Computed values

- tetragonal CrN (space group I4/mmm, No. 139), ε_biax = +2% in the (110) plane, all other strains zero: DFT (PBEsol) density of states N(E) averaged over approximately E_F ± 0.4 eV 0.801 states/eV per atom, highest spin moment of any atom 2.177 μB, strain energy per atom 12.52 meV/atom, ⟨σ_∥⟩ (tension positive) 12.46 GPa [observed: unstrained CrN (orthorhombic antiferromagnetic, Pnma): ordered moment 2.36 μB (for Cr, neutron diffraction)]